DFT (PBE) run on InSc6YN8 (#12), +0.8% uniaxial strain parallel to [001] finished: unit-cell edge length a = 10.29 Å, b-axis length = 4.601 Å, cell length c = 9.233 Å, volumetric mass density = 4.979 g cm⁻³, average distance from each atom to its closest neighbor = 2.256 Å, shortest N–neighbor distance in the first coordination shell = 2.213 Å
DFT (PBE) run on MoSiC2 (#115) finished: unit-cell edge length a = 3.140 Å, cell length c = 4.810 Å, volumetric mass density = 5.183 g cm⁻³, average distance from each atom to its closest neighbor = 1.947 Å, shortest Mo–neighbor distance in the first coordination shell = 2.045 Å, longest Mo bond length in the first coordination shell = 2.045 Å
DFT (PBEsol) run on Sn3Ba2 (#71), biaxially strained by -0.8% in the (010) plane finished: unit-cell edge length a = 4.994 Å, b-axis length = 6.582 Å, cell length c = 10.42 Å, volumetric mass density = 6.117 g cm⁻³, average distance from each atom to its closest neighbor = 3.244 Å, shortest Ba–neighbor distance in the first coordination shell = 3.558 Å
r2SCAN meta-GGA run on ordered Ge0.25Si0.75 (#26) finished: unit-cell edge length a = 3.867 Å, b-axis length = 6.693 Å, cell length c = 6.392 Å, volumetric mass density = 3.150 g cm⁻³, average distance from each atom to its closest neighbor = 2.361 Å, shortest Ge–neighbor distance in the first coordination shell = 2.391 Å
r2SCAN meta-GGA run on GaRbO2 (#227), 5 GPa finished: unit-cell edge length a = 8.226 Å, volumetric mass density = 4.467 g cm⁻³, average distance from each atom to its closest neighbor = 2.188 Å, average of the 20 shortest interatomic distances from the Rb site = 3.471 Å
DFT (PBE) run on CuSnPF (#123) finished: unit-cell edge length a = 3.977 Å, cell length c = 4.520 Å, volumetric mass density = 5.393 g cm⁻³, average distance from each atom to its closest neighbor = 2.260 Å
DFT (PBE) run on Cr23B2C4 (#44) finished: unit-cell edge length a = 7.470 Å, b-axis length = 10.63 Å, cell length c = 7.476 Å
r2SCAN meta-GGA run on MgAl2 (Fmmm) finished: unit-cell edge length a = 4.097 Å, b-axis length = 4.098 Å, cell length c = 12.69 Å, volumetric mass density = 2.440 g cm⁻³, average distance from each atom to its closest neighbor = 2.862 Å
DFT-LDA run on monoclinic CoGe, biaxially strained by +2.4% in the (001) plane finished: unit-cell edge length a = 11.71 Å, b-axis length = 3.760 Å, cell length c = 4.756 Å, volumetric mass density = 8.469 g cm⁻³, average distance from each atom to its closest neighbor = 2.364 Å, shortest Co–neighbor distance in the first coordination shell = 2.359 Å [experimental value: CoGe (C2/m): a = 11.65, b = 3.807, c = 4.945 Å (on the paper's own axes); unstrained CoGe (Ni3Sn4 type, C2/m): density = 8.24 g/cm³ (pycnometric)]
DFT (PBEsol) run on ScPO4 (#82) finished: unit-cell edge length a = 5.687 Å, cell length c = 8.049 Å, volumetric mass density = 1.785 g cm⁻³, average distance from each atom to its closest neighbor = 1.605 Å [experimental value: ScPO4 (tetragonal, I41/amd): density = 3.7 g/cm³]
DFT (PBEsol) run on NbTi2Hf2N5 (#8) finished: unit-cell edge length a = 9.767 Å, b-axis length = 4.366 Å, cell length c = 6.911 Å, volumetric mass density = 9.796 g cm⁻³, average distance from each atom to its closest neighbor = 2.137 Å, angle between the a and c axes of the conventional cell = 134.9 deg
DFT (PBEsol) run on Ni2BaAs2 (#12), biaxially strained by -1.6% in the (001) plane finished: unit-cell edge length a = 11.82 Å, b-axis length = 4.045 Å, cell length c = 4.188 Å, volumetric mass density = 7.104 g cm⁻³, average distance from each atom to its closest neighbor = 2.518 Å, shortest Ni–neighbor distance in the first coordination shell = 2.315 Å